Compound  Space group  Theory  V/N [Å^3/atom]  observed
Ag6Ba4F19  I23, no. 197  DFT-r2SCAN  15.8  -
Hf3Mn2Fe7  R-3m  DFT-r2SCAN  14.2  -
Sc2ZnB2  Cmmm  DFT-r2SCAN  13.4  -
NiP5O14  P21/c, no. 14  r2SCAN+U  12.6  -
Ir3HfY2  P4/mmm, no. 123  DFT-r2SCAN  19.1  -
Zr2IrPd  P21/m  DFT-r2SCAN  18.7  -
PtCo5Mn6  Immm, no. 71  DFT-r2SCAN  12.1  -
TlVO9S2  P212121, no. 19  DFT-r2SCAN  14.3  -
ZnPt3Y3  Cmcm, no. 63  DFT-r2SCAN  21.2  -
Sn2ZnPt9  P4/mmm, no. 123  DFT-r2SCAN  15.8  -
In8FeLa2  P4/mmm, no. 123  DFT-r2SCAN  25.4  -
UCu2NaBr8  P-1, no. 2  r2SCAN+U  31.4  -
In2AuAg6  C2/m, no. 12  DFT-r2SCAN  18.2  -
MnIr6Ga5  Cmmm  DFT-r2SCAN  13.8  -
UMgK2Te4  P2/m, no. 10  r2SCAN+rVV10  34.2  -
PuCsSeF2  Cmcm, no. 63  r2SCAN+rVV10  25.3  -
CoGe4  P3121, no. 152  DFT-r2SCAN  16.1  -
Ra2CrN3  P-1  DFT-r2SCAN  19.3  -
Y2Ni3AlSi4  P-4m2  DFT-r2SCAN  15.2  -
ThK2Cl6  P21/c, no. 14  r2SCAN+rVV10  31.2  -
Mo6MgTe6  C2/m, no. 12  r2SCAN+rVV10  25.3  -
CoTl3Rb3Br8  R-3m, no. 166  r2SCAN+U+rVV10  38.5  -
Ce2LaO4Br  P2/m, no. 10  r2SCAN+U  19.6  -
hexagonal barium dihydride  -  DFT-r2SCAN  17.1  BaH2 (Pnma): volume = 18.54 Å³/atom (diffraction)
BeCa2Ge2O7  P-421m, no. 113  DFT-r2SCAN  12.3  -
Sn3BaAs3  R-3, no. 148  r2SCAN+rVV10  30.7  -
Na4MgSi2Te6  C2  r2SCAN+rVV10  29.0  -
ZrNaCs2Cl6  Fm-3m, no. 225  r2SCAN+rVV10  28.9  -
Cs5Br4F  I4, no. 79  r2SCAN+rVV10  42.6  -
SnTi3N  Cmcm, no. 63  DFT-r2SCAN  14.9  -
Ba2NiRuO6  P63/mmc  r2SCAN+U  13.3  -
AlCoZr  P-62m, no. 189  DFT-r2SCAN  15.8  -